Computed values

SCAN gives monoclinic MgAg2SnTe4 in C2, No. 5 a computed bandgap energy of 0.5 eV. HSE12s gives YRu3B2 in P6/mmm a computed bandgap energy of 0.0 eV. In experiments on YRu3B2 (P6/mmm), the band gap is 0 eV (a metal, no gap).